In the lab, Ru3Ba4O10 (Cmce) shows a = 5.782, b = 13.279, c = 13.088 Å (300 K, neutron powder diffraction, on the paper's own axes). At the LDA level, Ru₃Ba₄O₁₀ in Cmce shows an a-axis length of 5.631 Å, a lattice parameter b of 13.114 Å and a unit cell dimension c of 12.773 Å.
Measurements on IrSi3 (P63mc) find a = 4.354, c = 6.628 Å (hexagonal IrSi3 type, powder). According to r²SCAN+D4, IrSi3 in P63mc has an a-axis length of 4.715 Å and a unit cell dimension c of 6.345 Å.
When SnMnPd2 (Fm-3m) is measured, a = 6.38 Å (L21, 298 K). At the HSE06 level, Heusler SnMnPd₂ shows an a-axis length of 6.422 Å.
Experimentally, OsAs2 (Pnnm) has a = 5.412, b = 6.19, c = 3.013 Å (diffraction, on the paper's own axes). According to rVV10, omeiite (OsAs2) in Pnnm has an a-axis length of 5.529 Å, a lattice parameter b of 6.326 Å and a unit cell dimension c of 3.094 Å.
Experiment gives PdCoO2 (R-3m) a = 2.83, c = 17.73 Å (3R delafossite, 300 K). At the AM05 level, PdCoO₂ delafossite shows an a-axis length of 2.815 Å and a unit cell dimension c of 17.617 Å.
In experiments on Ag3PO4 (P-43n), a = 6.01 Å (H2_1, diffraction). According to vdW-DF-cx, body-centered cubic Ag₃PO₄ has an a-axis length of 5.995 Å.
Measurements on SrB4O7 (Pmn21) find a = 10.706, b = 4.431, c = 4.237 Å (diffraction, on the paper's own axes). According to r²SCAN+rVV10, SrB4O7 in Pmn21 has an a-axis length of 10.679 Å, a lattice parameter b of 4.416 Å and a unit cell dimension c of 4.226 Å.
Measurements on Al3Pt2 (P-3m1) find a = 4.209 Å (hexagonal). According to r2SCAN, Al₃Pt₂ in P3̄m1 has an a-axis length of 4.215 Å and a unit cell dimension c of 5.194 Å.